DFT results

When a (001)-oriented surface of CoGe (cobalt monogermanide) (Pnma) (d_slab = 9.1 Å) is calculated with optB86b-vdW, the WF is 4.68 eV.
When Nb2Hf2C3(001) (C2/m) (d_slab = 16.0 Å) is calculated with DFT-PBEsol, the WF is 3.62 eV.
When Cu4PtRh(110) (P4/mmm) (d_slab = 7.7 Å) is calculated with DFT (r2SCAN), the WF is 4.96 eV.
When the (010) surface of V4NiGa (Cmmm) (12.4 Å film) is calculated with HISS+SOC, the WF is 4.54 eV.
When HfSc4Mg3(110) (P4/mmm) (d_slab = 11.4 Å) is calculated with DFT-PBEsol, the WF is 3.50 eV.
We ran DFT-PBEsol on InAu2Y(10-10) (P63/mmc) (d_slab = 12.2 Å) and found that its WF is 3.74 eV.
When the (11-20) surface of Ru4Rh3Ni (P-6m2) (5.4 Å film) is calculated with r2SCAN+rVV10, the WF is 4.58 eV.
We ran DFT-PBEsol on a (100)-oriented slab of Au5Pd4 (~8 Å thick ({110} of the parent cubic lattice), outermost Au replaced by Ag) and found that its WF is 4.75 eV.
When Al3Cu2Ag3(11-20) (R3m) (d_slab = 5.7 Å) is calculated with DFT-PBEsol, the WF is 4.25 eV.
We ran optB88-vdW on Al4CuNi2(11-20) (R-3m) (d_slab = 8.1 Å) and found that its WF is 4.50 eV.
When a (100)-oriented slab of GaAg2Y8 (film thickness ~8 Å, plane indexed on the ordered lattice, Cd replacing the outermost Ag atoms) is calculated with DFT (r2SCAN), the WF is 3.41 eV.
When a (001)-oriented slab of BiZnTi (film thickness ca. 14 Å, Miller indices {001} in the underlying tetragonal lattice, As substitution at the outermost Bi positions) is calculated with hybrid DFT (HSE06), the WF is 3.81 eV.
When a (001)-oriented slab of ordered Mg0.5Zn0.5O (~12 Å thick ({110} of the parent cubic lattice), outermost Zn replaced by Sn) is calculated with DFT (LDA), the WF is 4.28 eV.
We ran DFT-PBEsol on a (110)-oriented slab of ZnAuPd2 (t ≈ 9 Å, outermost Au atoms replaced with Mg) (remark: doubtful) and found that its WF is 4.23 eV.
We ran DFT (r2SCAN) on TaCaGe(101) (P4/nmm) (d_slab = 10.8 Å) and found that its WF is 2.37 eV.
When the (110) surface of TaW2Mo (F-43m) (6.7 Å film) is calculated with hybrid DFT (HSE06), the WF is 4.82 eV.
We ran HISS on a freestanding sheet of Mo2TaS3Se3 (Cm) (1 layer thick) (remark: doubtful) and found that its WF is 5.94 eV.
When a (001)-oriented slab of CoCr3 (~8 Å thick ({110} of the parent cubic lattice), outermost Co replaced by Cu) is calculated with DFT-PBEsol (remark: doubtful), the WF is 4.92 eV.
When a freestanding sheet of TaSe2 (tantalum(IV) selenide) (Cmce) (3-layer-thick film) is calculated with rVV10, the WF is 5.55 eV. When TaSe2 (P63/mmc) is measured, the work function is 5.5 eV (film, 4 layers, in-situ ultraviolet photoemission).
We ran DFT-PBEsol on RuLiO3(11-20) (R3c) (d_slab = 7.5 Å) and found that its WF is 5.58 eV.
When a (110)-oriented surface of Pt (platinum) (I4/mmm) (d_slab = 21.3 Å) is calculated with OFR2, the WF is 5.52 eV. When Pt (Fm-3m) is measured, the work function is 5.5 eV (single crystal, (110) face).
When CuZr4Sc(110) (P4/mmm) (d_slab = 4.5 Å) is calculated with r2SCAN+SOC, the WF is 3.72 eV.
We ran DFT-PBEsol on the (110) surface of RhNi4 (I4/m) (11.9 Å film) and found that its WF is 4.57 eV.
When the (11-20) surface of Au2InSn (R3m) (7.9 Å film) is calculated with hybrid DFT (HSE06), the WF is 4.29 eV.
When NiPt3W(110) (C2/c) (d_slab = 8.4 Å) is calculated with DFT-PBEsol, the WF is 5.14 eV.
When Sc2Y2Ge2N(100) (I4/mmm) (d_slab = 8.5 Å) is calculated with DFT (LDA), the WF is 3.31 eV.
When W2VSi6(010) (Immm) (d_slab = 11.7 Å) is calculated with DFT-PBEsol, the WF is 4.43 eV.
We ran BLYP on AgY5(101) (P4/mmm) (d_slab = 13.6 Å) and found that its WF is 1.96 eV.
We ran DFT (LDA) on SnRuVTi(110) (F-43m) (d_slab = 8.9 Å) and found that its WF is 4.54 eV.
When the (110) surface of RuPd5GeSi2 (Amm2) (3.5 Å film) is calculated with DFT-PBEsol, the WF is 4.67 eV.
We ran DFT (r2SCAN) on InCuPd2(100) (I4/mmm) (d_slab = 10.1 Å) (remark: doubtful) and found that its WF is 4.48 eV.
When the (11-20) surface of Sc2TeSe (P-6m2) (5.8 Å film) is calculated with HISS (remark: doubtful), the WF is 3.09 eV.